First-principles data

NaLiCaCl4 (space group Imma); r2SCAN+rVV10; average volume per atom 24 Å3/atom
NbBr2F2 (space group Immm); r2SCAN+rVV10; average volume per atom 21 Å3/atom
KPbCuBr5 (space group C2/c); r2SCAN+U+rVV10; average volume per atom 34 Å3/atom
CaInBi2 (space group P4/mmm); r2SCAN+rVV10; average volume per atom 30 Å3/atom
sodium hydrogen selenate (space group P21/c); r²SCAN; average volume per atom 13 Å3/atom [measured: volume = 13.01 Å³/atom (diffraction)]
YBi3Cr4O12 (space group Pm); r2SCAN+U; average volume per atom 12 Å3/atom
Pd2Pt3Cu2 (space group C2/m); r²SCAN; average volume per atom 14 Å3/atom
PrAu3Al7 (space group R-3c); r²SCAN; average volume per atom 18 Å3/atom [measured: volume = 18.10 Å³/atom (diffraction)]
CuMgGe2O6 (space group C2/c); r²SCAN; average volume per atom 11 Å3/atom
ordered YIn0.5Al0.5 (space group P4/mmm); r²SCAN; average volume per atom 25 Å3/atom
LaFeCoSi2 (space group I-4m2); r²SCAN; average volume per atom 16 Å3/atom
CuNiSnS4 (space group Imma); r²SCAN; average volume per atom 18 Å3/atom